Simulation summary

Q: What does SevenNet-l3i5 (machine-learned potential) give for Ba3InO4F [I4/mcm]?
A: The compression modulus is 68 GPa.

Q: What does r2SCAN+D3(BJ) give for BiSbO4 [I4_1/a]?
A: The reciprocal of the direction-averaged inverse hole effective mass is 1.438 m0.

Task: estimate the WC result for Ni4N [Pm-3m] (-1.2% biaxial strain in the (001) plane).
Answer: net magnetization 0.26 Bohr magnetons per atom

Q: What does LDA give for Zr5Hg [P4/mmm]?
A: The V/N is 21.2 Å³ per atom.

Q: What does LDA give for Zr2GeN [P63/mmc]?
A: The density of states within about 0.2 eV of the Fermi energy is 0.434 states/eV per atom.

Task: estimate the r²SCAN result for MgSiSb2 [I-42d].
Answer: V/N 30.2 Å³ per atom

Q: What does GGA-PBEsol give for L12 Ni3Fe (uniaxial [110] strain of -3%, laterally clamped)?
A: The density of states within about 0.2 eV of the Fermi energy is 0.734 states/eV per atom, the avg. Fermi velocity vF is 2.990 10⁵ m/s, the spin polarisation near the Fermi level is -57.39 %, the maximum local spin moment is 2.825 μ_B, the energy difference ΔE with respect to the unstrained lattice is 13.01 meV/atom and the σ (uniaxial, tension positive) is -14.01 GPa.
Experiment gives unstrained Ni3Fe (Pm-3m) an ordered moment of 2.75 μB (for Fe, neutron diffraction).

Task: estimate the GGA-PBEsol result for Ti3VC2Sn2 [P3m1].
Answer: electron-phonon resistivity at 300 K 22.6 μΩ cm

Task: estimate the GFN1-xTB (tight binding) result for TiSi3C4 [Pmm2] ((001) in-plane biaxial strain of -0.5%).
Answer: energy difference ΔE with respect to the unstrained lattice 0.508 meV/atom and avg. in-plane stress (+ = tension) -1.450 GPa

Task: estimate the GGA-PBEsol result for SrTiN2 [I-42d].
Answer: V/N 15.2 Å³ per atom

Task: estimate the GGA-PBEsol result for Sr2WMoO8 [I-4].
Answer: compression modulus 71 GPa

Q: What does GGA-PBEsol give for CsCdAs [P4/nmm]?
A: The compression modulus is 21 GPa.